Computed values

Ba2CrTeO6 [Fm-3m]
functional: hybrid DFT (HSE06)
magnetic moment per atom: 0.40 μ_B/atom

CdCoS2 [P-4m2]
functional: r2SCAN+SOC
remark: not the ground state
magnetic moment per atom: 0.75 μ_B/atom

TiRh2NiB [P4/mmm]
functional: DFT-PBEsol
magnetic moment per atom: 0.12 μ_B/atom

MnCo2In3 [Cmmm]
functional: DFT (LDA)
magnetic moment per atom: 0.79 μ_B/atom

GeCu2O4 [Fddd], (110) in-plane biaxial strain of +2%, no out-of-plane cell relaxation
functional: hybrid DFT (HSE06)
magnetic moment per atom: 0.00 μ_B/atom

Eu4Sb2O [I4/mmm]
functional: hybrid DFT (HSE06)
magnetic moment per atom: 4.00 μ_B/atom

1T-MnO2 [P-3m1]
functional: r2SCAN+rVV10
magnetic moment per atom: 1.00 μ_B/atom

TiIrCo2 [P4/mmm], on the lattice of TiIrPt2
functional: rMS-RPBEl
magnetic moment per atom: 0.71 μ_B/atom

PtNi4 [I4/m]
functional: N12
magnetic moment per atom: 0.54 μ_B/atom

YMnRuSi2 [I-4m2]
functional: HISS
magnetic moment per atom: 0.62 μ_B/atom

TiVMoSnS8 [P2/m]
functional: rVV10
magnetic moment per atom: 0.10 μ_B/atom

Co2ZnSn [Fm-3m], +2.4% equibiaxial strain in (110)
functional: optB88-vdW
magnetic moment per atom: 0.11 μ_B/atom

Li3RhO4 [Cmmm], -1% biaxial strain in the (010) plane
functional: TASK
magnetic moment per atom: 0.00 μ_B/atom

Ta5Fe [P4/mmm]
functional: hybrid DFT (HSE06)
magnetic moment per atom: 0.08 μ_B/atom

FePt3B2 [Fmm2], fixed FeNi3B2 cell
functional: AM05
magnetic moment per atom: 0.05 μ_B/atom

YMn2Cd [R3m]
functional: AM05
remark: doubtful: a missing or small moment may come from starting with too little spin, or none
magnetic moment per atom: 0.00 μ_B/atom

Y2Co2Cu [Immm]
functional: v2-sregTM
magnetic moment per atom: 0.12 μ_B/atom

MnAuGa [P63/mmc]
functional: hybrid DFT (HSE06)
magnetic moment per atom: 1.46 μ_B/atom

Fe3Pt3Sb2As [P-6], fixed Fe3Ni3Sb2As cell
functional: MS0
magnetic moment per atom: 0.81 μ_B/atom

Ba2FeAgO6 [Fm-3m]
functional: WC
remark: not the ground state
magnetic moment per atom: 0.36 μ_B/atom

LaTi2Ga2 [I4/mmm], on the lattice of LaSc2Ga2
functional: LAK
magnetic moment per atom: 0.49 μ_B/atom

quaternary Heusler MnCoNiSn [F-43m]
functional: DFT-PBEsol
magnetic moment per atom: 1.21 μ_B/atom
lab value: saturation moment per atom 1.2 μB (5 K, magnetisation isotherm to 50 kOe)

MgVO3 [Cmcm], -3% uniaxial deformation along [001]
functional: DFT-PBEsol
magnetic moment per atom: 0.20 μ_B/atom

VO2At [Cmcm]
functional: DFT (LDA)
magnetic moment per atom: 0.23 μ_B/atom